DFT results

AuGd<sub>3</sub>O<sub>6</sub> (P-1, No. 2) by r²SCAN (remark: the magnetic order is undecided) => magnetic moment per atom 0.70 μB/atom
Gd7GaMo12O48 (Cm) by HSE06 => theoretical band gap with SOC 5.01 eV
Mo<sub>2</sub>AlO<sub>6</sub> (P4<sub>2</sub>/mnm, No. 136) by HSE06 => theoretical direct gap E<sub>g</sub>^dir 1.10 eV, theoretical density 5.76 g/cm³
ZnSiO3 (Cmme) by a hybrid's calculation of manganese's light (HSE06 ΔSCF on r2SCAN+U's structure, scaled to measurement) => Mn²⁺ photoluminescence (PL) energy 2.051 eV
Al<sub>2</sub>Ag<sub>2</sub>SeS<sub>3</sub> (C2, No. 5), Cu replacing Al by r2SCAN, against HSE06's band edges => acceptor level above the VBM 1.11 eV, depth ΔE of the deepest defect level from the closer of E<sub>c</sub> and E<sub>v</sub> 1.11 eV
HfTi5C6 (C2/m) by r²SCAN => bulk modulus K 257 GPa
InSiO<sub>3</sub> (P-31m, No. 162) by HSE06 => theoretical bandgap 4.37 eV
WV<sub>8</sub>Y<sub>7</sub>O<sub>32</sub> (I-4, No. 82) by r2SCANh (remark: the magnetic order is undecided) => highest magnetic moment on any atom 0.75 μ_B, saturation magnetization 0.06 T, energetic preference for ferromagnetism over the lowest-lying alternative ordering 13 meV per magnetic atom